Computed values

We ran N12 on BeCu₃O₄ [P4̄3m, no. 215] and found that its atomic volume is 9.8 A^3/atom.
When CrFeSi₂ [Fm3̄m, no. 225] is calculated with OFR2, the atomic volume is 10.9 A^3/atom.
We ran PET-OMat-S (machine-learned potential) on TaTi₃Al₈ [Cm, no. 8] and found that its atomic volume is 16.0 A^3/atom.
When Ca₂Ti₂SnO₈ [C2/m, no. 12] (-3% [001] uniaxial strain) is calculated with MACE-MPA-0+D3(BJ) (machine-learned potential), the atomic volume is 12.9 A^3/atom.
We ran LDA on PdPt₂NiGe₂ [P3m1, no. 156] and found that its atomic volume is 14.5 A^3/atom.
When Mg₂CuInS₄ [I4̄2m, no. 121] is calculated with r2SCAN-L, the atomic volume is 21.8 A^3/atom.
We ran AM05 on Ag₆Cu [R3̄, no. 148] and found that its atomic volume is 16.0 A^3/atom.
When Y₃Ga₂Al₂N₇ [R3m, no. 160] is calculated with PET-OMat-S (machine-learned potential), the atomic volume is 11.5 A^3/atom.
We ran r2SCAN on Co6Pd5Ni [Immm] and found that its atomic volume is 12.8 A^3/atom.
We ran PBEsol on Fr₂AgCl₆ [Fm3̄m, no. 225] (under 3 GPa pressure) and found that its atomic volume is 25.6 A^3/atom.
When K₂PdHg₂Cl₈ [C2/m, no. 12] is calculated with LDA (remark: doubtful: it relaxed to a cell whose proportions differ from the given one's by over 8%), the atomic volume is 22.4 A^3/atom.
We ran PET-OMat-S (machine-learned potential) on WCo2Rh [I4/mmm] (at 5 GPa) and found that its atomic volume is 12.5 A^3/atom.
When Al4SiC4 (P63mc) is measured, the volume is 11.20 Å³/atom (298 K, diffraction). We ran HSE06 on α-Al₄SiC₄ and found that its atomic volume is 11.1 A^3/atom.
We ran revTPSS on Al2B3N5 [I-4m2] and found that its atomic volume is 7.6 A^3/atom.
When unstrained Nb2O5 (C2/c) is measured, the volume is 11.91 Å³/atom (diffraction). We ran r2SCAN on N-Nb₂O₅ ((001) in-plane biaxial strain of -3.6%) (remark: doubtful: the cell isn't fully relaxed) and found that its atomic volume is 13.3 A^3/atom.
We ran rev-vdW-DF2 on α-N [Pa-3] (started as P213) (remark: doubtful: two programs disagree under rev-vdW-DF2) and found that its atomic volume is 21.4 A^3/atom.